Simulation summary

rocksalt sodium fluoride by PBE (remark: without LO-TO splitting) -> highest Γ-point phonon frequency 229 1/cm; vs experiment: highest zone-centre phonon 250.5 cm⁻¹
TaRuN in P4/nmm by PET-OMat-S (machine-learned potential) (remark: without LO-TO splitting) -> highest Γ-point phonon frequency 578 1/cm
alpha-lithium aluminium oxide in R$\bar{3}$m, shear strain of +3.38% between the [0001] and [1$\bar{1}$00] directions by PBEsol -> average nearest-neighbor distance 1.944 Å, smallest first-neighbour distance of lithium 2.048 Å, first-shell Li bond distance (max.) 2.132 Å
rocksalt lead monotelluride, (001) biaxial strain, ε$_{∥}$ = +1.5%, ε$_{⊥}$ = 0 by PBEsol0 -> calculated lowest direct bandgap 1.588 eV; vs experiment: unstrained PbTe (rocksalt, Fm-3m): smallest direct gap 0.32 eV (300 K)
wurtzite GaN in P63mc by MACE-MPA-0 (machine-learned potential) -> mean atomic volume 12 Å³/atom; vs experiment: volume 11.52 Å³/atom (diffraction)
TaV in Pm$\bar{3}$m by PET-OMAD-S (machine-learned potential) -> bulk modulus B$_{0}$ 170 GPa
ZnSe in P63/mmc by optB88-vdW -> ΔE$_{f}$ -0.4 eV atom⁻¹; vs experiment: ZnSe (zincblende, F-43m): formation enthalpy -163.2 kJ/mol (300 K)
D019 MoRh$_{3}$ in P6$_{3}$/mmc by r2SCAN -> calculated VBM–CBM gap 0.0 eV
Ti$_{2}$CSn MAX phase in P6$_{3}$/mmc, -1% [0001] uniaxial strain by PET-OMat-S (machine-learned potential) -> mean atomic volume 15 Å³/atom
anti-rutile dititanium nitride, +1.6% [110] uniaxial strain by LDA -> mean atomic volume 12 Å³/atom; vs experiment: unstrained Ti2N (P42/mnm): volume 12.37 Å³/atom (diffraction)
zincblende boron monophosphide, under biaxial strain of +1.2% in the (001) plane by GW (G0W0@PBE) -> calculated VBM–CBM gap 1.7 eV; vs experiment: unstrained BP (zinc blende, F-43m): band gap 2.0 eV
TiTaCo$_{6}$ in P$\bar{6}$m2 by PBEsol -> min. optical phonon freq. at Γ (imag. as negative) 124.1 1/cm, e-ph resistivity at 300 K (I ∥ ab) 19.55 μΩ cm, ρ$_{c}$ (phonon-limited, 300 K) 17.69 μΩ cm, λ 0.294, electronic MFP λ$_{e}$ (T = 300 K) 5.350 nm
rutile tin(IV) oxide, under 6 GPa by PBE+SOC -> hole effective mass (harmonic mean over directions) 1.392 m_0
MgZnO$_{2}$ in P4/mmm, under biaxial strain of -1.2% in the (001) plane by PBEsol -> transverse wave speed c$_{T}$ in a polycrystalline solid 4.321 km/s, Θ$_{D}$ (elastic) 677.8 K
stishovite (SiO2) in P42/mnm by TASK -> calculated lowest direct bandgap 7.793 eV; vs experiment: optical gap 8.75 eV (single crystal, 290 K, optical absorption threshold)
rock-salt ZrN in Fm-3m by r2SCAN -> mean atomic volume 12 Å³/atom; vs experiment: volume 11.99 Å³/atom (diffraction)
BeCdSSe in P3m1 by optB86b-vdW -> min. optical phonon freq. at Γ (imag. as negative) 69.85 1/cm
fluorite cadmium difluoride, -2% [001] uniaxial strain by PBEsol -> min. optical phonon freq. at Γ (imag. as negative) 219.9 1/cm, mean phonon thermal conductivity κ$_{ph}$ at a temperature of 300 K 4.070 W m⁻¹ K⁻¹, in-plane (⊥ c) lattice thermal conductivity at 300 K 4.035 W m⁻¹ K⁻¹, κ$_{ph}$ ∥ c at 300 K 4.139 W m⁻¹ K⁻¹, isotopically pure lattice thermal conductivity κ$_{pure}$ at 300 K, averaged over x, y and z 4.080 W m⁻¹ K⁻¹; vs experiment: unstrained CdF2 (Fm-3m): thermal conductivity 4.4 W/(m K) (300 K, steady-state longitudinal heat flow), thermal conductivity 4.3 W/(m K) (300 K)
auricupride (AuCu$_{3}$) by PBEsol -> mean atomic volume 13 Å³/atom; vs experiment: volume 13.08 Å³/atom (diffraction)
TiTa$_{2}$Al in P4/mmm by r2SCAN (remark: without LO-TO splitting) -> highest Γ-point phonon frequency 299 1/cm
LaGeSi in P6$_{3}$/mmc, same cell size and shape as LaCuSi by PBEsol -> c-axis resistivity–mean free path product 10.53 10⁻¹⁶ Ω m²
wurtzite cadmium(II) telluride by PBEsol -> ΔE$_{f}$ -0.4 eV atom⁻¹; vs experiment: CdTe (F-43m): formation enthalpy -24.1 kcal/mol
GaBP$_{2}$ in P$\bar{4}$m2, under 4.5 GPa by PET-OMat-S (machine-learned potential) -> mean atomic volume 15 Å³/atom
BaMg$_{2}$Sb$_{2}$ in P$\bar{3}$m1 by LDA (VWN) -> hole effective mass (harmonic mean over directions) 0.221 m_0
elemental tantalum in Im$\bar{3}$m, under biaxial strain of -1.5% in the (001) plane by PET-MAD-S 1.6 (machine-learned potential) -> strain energy per atom 2.730 meV atom⁻¹, avg. in-plane stress (+ = tension) -1.718 GPa
Ag in Fm-3m, at 3 GPa by PBEsol -> average DOS within approximately ±0.2 eV of the Fermi level 0.260 states/eV per atom, Fermi-surface average of v$_{F}$ 14.23 10⁵ m/s, shear modulus (VRH average) 40.02 GPa, Hill Young's modulus E$_{H}$ 109.4 GPa, C$_{11}$ 165.6 GPa, C$_{12}$ 123.6 GPa; vs experiment: Ag (Fm-3m) at ambient pressure: shear modulus 29 GPa (polycrystal, cast block, average over directions, torsion); Ag (cubic, Fm-3m) at ambient pressure: C12 93 GPa (single crystal, 298 K, adiabatic); Ag (fcc, Fm-3m) at ambient pressure: Young's modulus 76 GPa, C11 122.2 GPa (single crystal, 298 K)
bcc vanadium metal, +0.5% [001] uniaxial strain by PBEsol -> resistivity ρ at 300 K 24 μΩ cm; vs experiment: unstrained V (bcc, Im-3m): resistivity 20 μΩ cm (298 K)
half-Heusler NbCoSb by PET-OMAD-S (machine-learned potential) -> bulk modulus B$_{0}$ 154 GPa
caesium auride in Pm$\bar{3}$m by PBE+D3(BJ) -> hole effective mass (harmonic mean over directions) 0.171 m_0
Mg$_{3}$ZnO$_{4}$ in P4/mmm, under biaxial strain of -1.6% in the (001) plane by PBEsol on HSE06 bands+SOC -> orientation-averaged electron mobility at 300 K 231.3 cm²/(V s), mean electron mobility in the plane of strain at 300 K 245.1 cm²/(V s), electron mobility perpendicular to the strained plane at 300 K 203.9 cm²/(V s)
zincblende aluminum monophosphide, under biaxial strain of +2.4% in the (001) plane by PBEsol on HSE06 bands+SOC -> orientation-averaged electron mobility at 300 K 572.1 cm²/(V s), mean electron mobility in the plane of strain at 300 K 721.2 cm²/(V s), electron mobility perpendicular to the strained plane at 300 K 274.0 cm²/(V s), directionally averaged hole mobility at 300 K 270.7 cm²/(V s), in-plane averaged hole mobility μ$_{h}$ (strained plane, T = 300 K) 223.4 cm²/(V s), hole mobility μ$_{⊥}$ at 300 K (perpendicular to the strain plane) 365.2 cm²/(V s); vs experiment: unstrained AlP (F-43m): electron mobility 80 cm²/(V s) (295 K, Hall mobility)
Nb$_{3}$W$_{3}$Al$_{2}$ in R32 by rev-vdW-DF2 (remark: doubtful: it includes the strain energy of another functional's geometry) -> ΔE$_{f}$ -0.1 eV atom⁻¹